As measured, NH4NaLi2(SO4)2 (C2) has a volume of 10.44 Å³/atom (173 K, diffraction). DFT-r2SCAN gives NH4NaLi2(SO4)2 (C2) an average volume per atom of 10 Å³/atom.

In experiments on BaRhO3 (P63/mmc), the volume is 13.78 Å³/atom (diffraction). DFT-r2SCAN predicts that 9R-BaRhO3 has an average volume per atom of 14 Å³/atom.